We ran DFT-PBE on HfTi4MnNi6 [P-3m1] and found that its cell parameter a is 4.899 Å and its length of lattice vector c is 7.899 Å.
We ran HSE06@PBE on 2H-zinc(II) selenide (+1% (0001) biaxial strain) and found that its calculated smallest direct gap is 2.395 eV. Measurements on unstrained ZnSe (wurtzite, P63mc) find a band gap of 2.8 eV (0 K, direct).
We ran DFT-PBEsol on BaSrTi2O6 (BST 50/50) [Pm] (+2.4% (100) biaxial strain) and found that its calculated smallest direct gap is 2.304 eV. In experiments on BaSrTi2O6 (alloy, Pm-3m), the smallest direct gap is 3.96 eV (film, optical transmittance).
When HfSiC2 [P63mc] is calculated with DFT-PBE, the lowest ω_opt(Γ) (< 0 if imaginary) is 45.49 1/cm.
We ran LAK on TiBiFe2O6 [R3] and found that its calculated band-gap energy is 0.00 eV.
We ran PBE+D3(BJ) on Ga4Te2SeS [P3m1] and found that its effective mass of electrons is 0.15 m₀.
When ZrMoN2 [P-6m2] (+1.5% (0001) biaxial strain) is calculated with DFT-PBE, the volume per atom is 11.5 Å³ per atom.
We ran DFT-HSE06 on a two-dimensional structure of VBr3 (vanadium tribromide) (biaxial in-plane strain ε = +1.5%) and found that its ionisation energy is 7.27 eV.